Computed values

crystal	symmetry	case	functional	remark	result	measured
Fe6CoNi	R-3m	-	DFT (PBEsol)	-	mean density of states in a window of roughly ±0.4 eV centred on E$_{F}$ 0.917 states/eV per atom; spin polarisation of the electronic states near the Fermi level -27.91 %; largest local spin magnetic moment μ$_{spin}$ 2.654 Bohr magnetons	-
Mg4Rh5Zn	P4/mmm	-	PET-OMAD-S (machine-learned potential)	-	heat of formation -0.39 eV per atom	-
tetragonal MgYSn$_{2}$	P4/mmm	neutral Mg-on-Sn antisite, calculated in a cell of 32 atoms	r2SCAN meta-GGA	-	mean radial displacement of the defect's first coordination shell (positive outward) -0.021 Å; maximum atomic displacement in the host lattice 0.179 Å	-
ScAu5	P-62m	(10-10) surface, 17.3 Å film	HSE06 hybrid DFT	-	work function 4.54 eV	-
MgAg2MnO4	P2/m	neutral Ag vacancy (site 1 of 2), 32-atom cell	WC	-	theoretical largest energy gap near the Fermi level 0.470 eV; theoretical highest occupied to lowest unoccupied eigenvalue gap 0.000 eV	-
tetragonal LaTa$_{2}$Ru$_{3}$(110) surface	P4/mmm	film thickness 6.6 Å	r2SCAN meta-GGA	-	average nearest-neighbor distance ⟨d$_{NN}$⟩ 2.703 Å; slab thickness between the outermost nuclei 5.620 Å; minimum atomic pair distance r$_{min}$ 2.541 Å	-
hexagonal Mn$_{3}$ZnC$_{2}$	P6$_{3}$/mmc	Ni atom occupying a Mn lattice site (3-fold site), 1 out of 24	DFT (PBEsol)	-	ΔE$_{sub}$ 0.43 eV	-
Hf2TiO6	P42/mnm	Zr substituting for Ti, 1 in 4	rev-vdW-DF2	doubtful: it includes the strain energy of another functional's geometry	ΔE$_{sub}$ -1.08 eV	-
CaZnPH	P63mc	(11-20) surface, 6.0 Å film	BLYP	-	CBM depth below vacuum 2.55 eV	-
monoclinic Cs$_{2}$SrPb$_{2}$Se$_{4}$(100) surface	C2/m	film thickness 8.3 Å	DFT (PBEsol)	-	CBM depth below vacuum 2.88 eV	-
ε-CoSi	-	W atom occupying a Co lattice site, 1 out of 16	MS-PBEl	doubtful: it includes the strain energy of another functional's geometry	ΔE$_{sub}$ 2.47 eV	-
cubic BeZn$_{3}$Se$_{4}$	P$\bar{4}$3m	Sb atom occupying a Zn lattice site, 1 out of 12	r2SCAN meta-GGA	-	theoretical largest energy gap near the Fermi level 0.726 eV; theoretical highest occupied to lowest unoccupied eigenvalue gap 0.668 eV	-
Hf2FeIr	Fm-3m	Mn substituting for Fe, 1 in 8	r2SCAN meta-GGA	-	mean density of states in a window of roughly ±0.4 eV centred on E$_{F}$ 0.413 states/eV per atom; spin polarisation of the electronic states near the Fermi level 42.01 %; net spin magnetization integrated over the cell 6.992 Bohr magnetons; largest local spin magnetic moment μ$_{spin}$ 1.898 Bohr magnetons	-
tetragonal IrSn$_{4}$(100) surface	P4/nbm	film thickness 6.3 Å	WC	-	mean density of states in a window of roughly ±0.2 eV centred on E$_{F}$ 0.538 states/eV per atom	-
YHf4Ru5	P4/mmm	(101) surface, 12.7 Å film	DFT (PBEsol)	-	mean density of states in a window of roughly ±0.2 eV centred on E$_{F}$ 0.393 states/eV per atom	-
MgCdZnTe3	Cm	-	r2SCAN meta-GGA	-	heat of formation -0.72 eV per atom	-
trigonal ordered Sn$_{0.125}$Ge$_{0.625}$Si$_{0.25}$	P3m1	-	r2SCAN meta-GGA	-	unit-cell parameter a 4.028 Å; unit-cell edge length c 26.72 Å	-
monoclinic FePd$_{2}$Ni$_{6}$(010) surface	C2/m	film thickness 5.3 Å	HSE06 hybrid DFT	-	mean density of states in a window of roughly ±0.2 eV centred on E$_{F}$ 0.240 states/eV per atom; spin polarisation of the electronic states near the Fermi level -4.25 %; largest local spin magnetic moment μ$_{spin}$ 3.507 Bohr magnetons	-
trigonal GaAl$_{5}$N$_{6}$	P3m1	neutral N vacancy (site 4 of 6), calculated in a cell of 48 atoms	r2SCAN meta-GGA	doubtful	theoretical largest energy gap near the Fermi level 2.820 eV	-
Zr3B4	Immm	-	r2SCAN meta-GGA	-	mean density of states in a window of roughly ±0.4 eV centred on E$_{F}$ 0.420 states/eV per atom	-
TaIr2	Cmmm	(010) surface, 12.0 Å film	r2SCAN meta-GGA	-	average nearest-neighbor distance ⟨d$_{NN}$⟩ 2.721 Å; slab thickness between the outermost nuclei 9.863 Å; minimum atomic pair distance r$_{min}$ 2.705 Å	-
monoclinic La$_{4}$IrPdTe$_{2}$	P2/m	neutral C in an interstitial position, 32-atom simulation cell, with respect to the elemental phases	HSE06 hybrid DFT	doubtful: it includes the strain energy of another functional's geometry	formation energy E$_{f}$ 1.61 eV	-
trigonal SnGeSi$_{4}$	P$\bar{3}$m1	-	revTPSS	-	mean density of states in a window of roughly ±0.4 eV centred on E$_{F}$ 0.125 states/eV per atom	-
HfTeH2	R3m	(11-20) surface, 8.9 Å film	DFT-LDA	-	IP 4.97 eV	-
trigonal PtNiAgAl$_{3}$(11$\bar{2}$0) surface	P3m1	film thickness 7.2 Å	EV93	-	work function 3.99 eV	-
Pb5S2I6	C2/m	sheet, 1 layer	HSE12s	-	theoretical minimum direct band gap 3.014 eV; harmonic mean of the directional hole effective masses 1.622 m0	bulk Pb5S2I6 (C2/m): band gap 1.73 eV (diffuse reflectance)
Hf5AlPb2	-	(101) film, about 7 Å thick	r2SCAN meta-GGA	-	work function 3.70 eV	-
tetragonal Al$_{2}$SnTe	I$\bar{4}$2d	Ge atom occupying a Sn lattice site, 1 out of 8	r2SCAN meta-GGA	-	unit-cell parameter a 6.195 Å; unit-cell edge length c 12.44 Å; average nearest-neighbor distance at the 4-coordinate dopant site 2.484 Å; ΔV$_{atom}$/V$_{atom}$ -1.514 %	-
tetragonal ordered ZnS$_{0.5}$Te$_{0.5}$	I$\bar{4}$2d	-	PET-MAD-S 1.6+D3(BJ) (machine-learned potential)	-	bulk elastic modulus 61 GPa	-
tetragonal AgZn$_{2}$BO$_{4}$(100) surface	I$\bar{4}$2m	film thickness 4.7 Å	DFT (PBEsol)	-	theoretical energy band gap 1.12 eV	-
LiLuNiGe	F-43m	(110) surface, 4.3 Å film	DFT (PBEsol)	-	surface energy 1.15 J/m^2	-
Zn3MoN4	Pmn21	C substituting for N (site 2 of 3), 1 in 16	PBEsol+SOC	-	net spin magnetization integrated over the cell 0.997 Bohr magnetons; largest local spin magnetic moment μ$_{spin}$ 0.204 Bohr magnetons; largest orbital moment magnitude on any atom 0.001 Bohr magnetons	-